Calculated properties

At the MACE-MPA-0 (machine-learned potential) level, Hg₄MgSe₄Te [No. 44] shows a bulk modulus of 38 GPa.
At the Stillinger-Weber (force field) level, Hg2Zn3Se4Te [R3m] shows a bulk modulus of 64 GPa.
At the HISS level, CaFe₂Al₃ [No. 123] shows a bulk modulus of 72 GPa.
At the PET-MAD-S 1.6 (machine-learned potential) level, Sn3HgSeTe3 [Amm2] shows a bulk modulus of 25 GPa.
According to DFT-PBEsol, Na₂SnGeBr₆ [No. 146] has a bulk modulus of 15 GPa.
According to DFT-PBEsol, YHfIr₂ [No. 123] has a bulk modulus of 170 GPa.
At the PET-OMAD-S (machine-learned potential) level, InCdBiBr2Cl4 [C2] shows a bulk modulus of 18 GPa.
At the DFT-PBEsol level, Sc₂PtPd [No. 123] shows a bulk modulus of 137 GPa.
According to DFT-PBEsol, Na₂InGaS₄ [No. 82] has a bulk modulus of 32 GPa.
At the DFT-PBEsol level, ZnIn₂ [No. 140] shows a bulk modulus of 53 GPa.
At the DFT-PBEsol level, NbZn [No. 11] shows a bulk modulus of 154 GPa.
According to SevenNet-l3i5 (machine-learned potential), LiSiNO [No. 160] has a bulk modulus of 122 GPa.
According to MACE-MPA-0 (machine-learned potential), Be₂Hg₂ZnS₅ [No. 119] has a bulk modulus of 66 GPa.
At the DFT-PBEsol level, Ag2InGaSe4 [I-42m] shows a bulk modulus of 57 GPa.
At the SevenNet-0 (machine-learned potential) level, SrLaAg2Sn2 [P-3m1] shows a bulk modulus of 47 GPa.
At the DFT-HSE06 level, Na3AuI2 [I4/mmm] shows a bulk modulus of 16 GPa.
According to MACE-MPA-0 (machine-learned potential), TaNb₂C₂ [No. 166] has a bulk modulus of 301 GPa.
At the PET-OMAD-S (machine-learned potential) level, Al₇P₄Sb₃ [No. 160] shows a bulk modulus of 66 GPa.
At the MACE-MPA-0 (machine-learned potential) level, LaSnN [No. 129] shows a bulk modulus of 39 GPa.
At the DFT-PBEsol level, Ba₂TiS₂Te₂ [No. 139] shows a bulk modulus of 50 GPa.
At the MACE-MPA-0 (machine-learned potential) level, Hf₄Mo [No. 87] shows a bulk modulus of 121 GPa.
At the DFT-r2SCAN level, Sr₂CuO₂Cl [No. 166] shows a bulk modulus of 56 GPa.
According to DFT-HSE06, Na₂LiAu₃C₆ [No. 155] has a bulk modulus of 40 GPa.
According to DFT-HSE06, La₂AuCu [No. 225] has a bulk modulus of 60 GPa.
According to DFT-PBEsol, ScInZr2C4 [Cmmm] has a bulk modulus of 192 GPa.
At the DFT-HSE06 level, MgAgAs [P4/nmm] shows a bulk modulus of 73 GPa.
At the DFT-r2SCAN level, WRu2Si [P4/mmm] shows a bulk modulus of 312 GPa.
At the PET-OMat-S (machine-learned potential) level, In6P2AsSb3 [P3m1] shows a bulk modulus of 42 GPa.
At the PET-OMAD-S (machine-learned potential) level, AgInGa [No. 46] shows a bulk modulus of 66 GPa.
According to PET-OMat-S (machine-learned potential), Ta₂NbMo₃ [No. 123] has a bulk modulus of 218 GPa.
As measured, Ir0.5Pt0.5 (fcc solid solution, Fm-3m) has a bulk modulus of 321 GPa (300 K, synchrotron XRD in diamond anvil cell). According to DFT-PBEsol, IrPt [No. 166] has a bulk modulus of 340 GPa.
According to DFT (LDA), YSn3As4 [Pm-3m] has a bulk modulus of 79 GPa.